When LiAgMoO4 (lithium silver molybdenum oxide) in I-4 is calculated with LDA, the cell volume per atom is 14.5 Å^3/atom. We ran PET-OMAD-S (machine-learned potential) on ZrPd2Sn in P63/mmc and found that its cell volume per atom is 18.1 Å^3/atom. When CSi2Ge2 in Cm is calculated with r2SCAN, the cell volume per atom is 16.8 Å^3/atom. In experiments on unstrained Ti3Ag (P4/mmm), the volume is 17.31 Å³/atom (diffraction). When Ti3Ag in Pm-3n (-2% biaxial strain in the (001) plane) is calculated with OFR2, the cell volume per atom is 16.0 Å^3/atom. We ran r2SCAN+SOC on HfRhPtZn in I-4m2 and found that its cell volume per atom is 15.5 Å^3/atom. When intermetallic TiTaMoIr in F-43m is calculated with PBEsol, the cell volume per atom is 15.4 Å^3/atom. When Cd4SSe2Te in R3m is calculated with LDA, the cell volume per atom is 28.1 Å^3/atom. When intermetallic Y2RhGa3 in Cm is calculated with r2SCAN, the cell volume per atom is 19.7 Å^3/atom. We ran HSE06 on intermetallic Nb11Os in Immm and found that its cell volume per atom is 17.4 Å^3/atom. When In3NSb2 in I-4m2 is calculated with HSE06, the cell volume per atom is 27.1 Å^3/atom. When NaErO2 (C2/c) is measured, the volume is 13.45 Å³/atom (diffraction). We ran PBEsol on NaErO2 (sodium erbium oxide) in I41/amd and found that its cell volume per atom is 13.1 Å^3/atom. We ran PET-MAD-S 1.6 (machine-learned potential) on Sr2PoS in P4/mmm and found that its cell volume per atom is 33.8 Å^3/atom. When Sc2BiS in C2/m is calculated with r2SCAN, the cell volume per atom is 21.9 Å^3/atom. When BaSrAlGe (barium strontium aluminum germanide) in Amm2 is calculated with PBEsol, the cell volume per atom is 32.1 Å^3/atom. We ran PBEsol on Pb3GeSn2 in P3m1 and found that its cell volume per atom is 35.9 Å^3/atom. When intermetallic MgTi in P-6m2 is calculated with EAM (force field), the cell volume per atom is 20.0 Å^3/atom. When intermetallic W2IrNi in Pmm2 is calculated with r2SCAN+rVV10, the cell volume per atom is 14.0 Å^3/atom. We ran HSE06 on chalcopyrite ZnSiSb2 (+0.5% (100) biaxial strain) and found that its cell volume per atom is 27.7 Å^3/atom. Experiment gives unstrained Zr3N4 (I-43d) a volume of 10.94 Å³/atom (diffraction). We ran HSE06 on c-Zr3N4 in I-43d (+0.5% biaxial strain in the (110) plane) and found that its cell volume per atom is 11.0 Å^3/atom. We ran SevenNet-l3i5 (machine-learned potential) on SrZrP2O8 in P-3 and found that its cell volume per atom is 14.7 Å^3/atom. We ran PBEsol on TiCrC in P4/nmm and found that its cell volume per atom is 10.6 Å^3/atom. When Ga3AlAs2P2 in Cmm2 is calculated with PBEsol, the cell volume per atom is 21.4 Å^3/atom. When BaSrAuSb in F-43m is calculated with r2SCAN, the cell volume per atom is 33.1 Å^3/atom. When intermetallic Mg3Zr2 in R-3m (+1% (0001) biaxial strain) is calculated with HSE06, the cell volume per atom is 23.9 Å^3/atom.